Computed values

| crystal | space group | system | experiment | method | remark | result |
|---|---|---|---|---|---|---|
| RbBrF$_2$ | P6$_3$/mmc | - | - | r²SCAN+D3(BJ) | - | total (electronic + ionic) dielectric constant 5.0 |
| CaAu$_2$GeS$_2$Se$_2$ | C2 | - | - | r2SCAN meta-GGA | without LO-TO splitting | highest phonon wavenumber at q = 0 (without LO–TO splitting) 360 cm⁻¹ |
| tetragonal thallium indium ditelluride | - | pressure: 3 GPa | TlInTe2 (I4/mcm) at ambient pressure: volume 32.38 Å³/atom (diffraction) | PET-OMAD-S (machine-learned potential) | - | atomic volume 28.6 Å^3/atom |
| BaBeAsH | P3m1 | - | - | GGA-PBEsol | - | formation energy per atom -0.73 eV/atom |
| SrRuIrSe$_6$ | P312 | - | - | GGA-PBEsol | - | theoretical band gap E$_g$ 0.00 eV |
| BiGaF6 | R-3 | - | - | HSE06 hybrid DFT | - | theoretical band gap E$_g$ 6.25 eV |
| Rb$_2$K$_2$Sr$_3$CaP$_4$ | Fmm2 | - | - | MACE-MPA-0+D3(BJ) (machine-learned potential) | - | incompressibility 25 GPa |
| Nb$_{10}$SnPb | C2/m | under uniaxial strain of -2.25% in the [100] direction, other dimensions fixed | - | GGA-PBEsol | without LO-TO splitting | highest phonon wavenumber at q = 0 (without LO–TO splitting) 261 cm⁻¹ |
| Nb3W3AlSn | R3 | - | - | HSE06 hybrid DFT | - | incompressibility 219 GPa |
| TiGeO$_4$ | I$\bar{4}$m2 | (110) plane strained biaxially by -1.2% | - | r2SCAN meta-GGA | - | lattice parameter a 3.703 Å; c lattice constant 9.496 Å; mass per unit volume 4.708 g cm⁻³; average nearest-neighbor distance 1.886 Å; minimum distance from Ti to its nearest neighbors 1.918 Å; maximum distance from Ti to its first-shell neighbors 1.997 Å |
| TaTiSi | I4/mmm | - | - | PET-MAD-S 1.6 (machine-learned potential) | - | incompressibility 153 GPa |
| Rb$_2$TeBr$_4$I$_2$ | C2/m | - | - | SCAN | doubtful: it includes the strain energy of another functional's geometry | formation energy per atom -1.23 eV/atom |